GW (G0W0@PBE) run on zinc-blende AlAs in F-43m finished: computed band gap = 2.14 eV; vs measured: band gap 2.2 eV (0 K)
mBJ run on monoclinic Sr2ZnWO6 in P2_1/c, +0.75% biaxial strain parallel to (001) finished: computed band gap = 4.11 eV
DFT-HSE06 run on cubic KF in Fm-3m, [001] axis strained uniaxially by +1% finished: computed band gap = 8.23 eV; vs measured: unstrained KF (Fm-3m): band gap 10.8 eV
DFT-HSE06 run on cubic perovskite PbSnO3 finished: computed band gap = 3.09 eV; vs measured: PbSnO3 (Fd-3m): band gap 2.8 eV (powder, UV-vis diffuse reflectance)
HSE06@PBE run on BrF3 in Cmc21 finished: computed band gap = 3.92 eV
PBE0 run on trigonal GaAlAsSb in P3m1 finished: computed band gap = 1.32 eV
HSE06@PBE run on trigonal ordered Mg0.25Zn0.75O in P3m1, -2% biaxial strain parallel to (0001) finished: computed band gap = 2.99 eV; vs measured: Mg0.25Zn0.75O (alloy, wurtzite, P63mc): band gap 3.8 eV (film, 300 K, optical absorption)
DFT-r2SCAN run on tetragonal Mn6AuGaC2 in P4/mmm, +1% biaxial (100) strain at constant perpendicular cell length finished: computed band gap = 0.00 eV
DFT-HSE06 run on triclinic InGaAl2S5O in P1, -3% biaxial strain parallel to (001) finished: computed band gap = 2.57 eV
DFT-PBE run on orthorhombic TaW3Si3Ge in Pmm2 finished: computed band gap = 0.00 eV
GW (G0W0@PBE) run on AlN in P63/mmc, +1.5% uniaxial strain along [11-20] finished: computed band gap = 6.26 eV; vs measured: unstrained AlN (2H, P63mc): band gap 6.2 eV (300 K)
DFT (LDA) run on tetragonal MoSiC2 in P-4m2 finished: computed band gap = 0.00 eV
HSE06@PBE run on Sn3Ge3N8 in P-6, -3% biaxial strain in the (0001) plane finished: computed band gap = 2.18 eV
vdW-DF-cx run on rhombohedral CrNbCSi in R3m, -0.8% biaxial strain parallel to (0001) finished: computed band gap = 0.00 eV
PBE0@PBE run on tetragonal HfSn3O8 in P-4m2 finished: computed band gap = 3.51 eV
DFT (LDA) run on orthorhombic Cs2Au2I3Cl3 in Fmm2, [001] axis strained uniaxially by -3.6% finished: computed band gap = 0.59 eV
DFT-PBEsol run on hexagonal MoP in P-6m2, [0001] axis strained uniaxially by -0.8% finished: computed band gap = 0.00 eV; vs measured: unstrained MoP (P-6m2): band gap 0 eV (a metal, no gap)
LDA+SOC run on cubic TaC in F-43m finished: computed band gap = 0.00 eV
PW91 run on Li3SbTe4 in I-42m finished: computed band gap = 0.70 eV
WC run on tetragonal ZnSe in P4_2/mnm finished: computed band gap = 1.44 eV; vs measured: ZnSe (phase not stated): band gap 2.7 eV (300 K, direct; zincblende and wurtzite not distinguished)
HSE06@PBE run on cubic CdF2, [110] axis strained uniaxially by -3% finished: computed band gap = 5.11 eV; vs measured: unstrained CdF2 (Fm-3m): band gap 8.0 eV (approximate)
PBE+D3(BJ) run on orthorhombic SbSeI in Pnma finished: computed band gap = 1.31 eV; vs measured: band gap 1.61 eV (SbSI type)
rev-vdW-DF2 run on tetragonal TiNbCN in P4/mmm finished: computed band gap = 0.00 eV
DFT (LDA) run on orthorhombic TaWRu2 in Pmmm, P = 20 GPa finished: computed band gap = 0.00 eV
DFT-HSE06 run on cubic ordered Sn0.5Si0.5O2 in F-43m finished: computed band gap = 4.87 eV
PBE+SOC run on MoSSe, 2D sheet finished: computed band gap = 1.58 eV
rev-vdW-DF2 run on trigonal ordered Hg0.5Cd0.5Se in P3m1 finished: computed band gap = 0.00 eV
PBEsol+SOC run on PtZnGe2 in P-3m1, on the lattice of PtZnSn2 finished: computed band gap = 0.00 eV
DFT-PBE run on cubic ordered V3Ge0.5Si0.5 in Pm-3, [001] axis strained uniaxially by -2.4% finished: computed band gap = 0.00 eV
GLLB-SC run on TaNbO5 in Pmm2 finished: computed band gap = 4.25 eV
DFT-PBE run on tetragonal Tl5Sb4Bi in I-4m2 finished: computed band gap = 0.00 eV
HSEsol run on trigonal Mg2SnSe3 in P-3m1 finished: computed band gap = 1.13 eV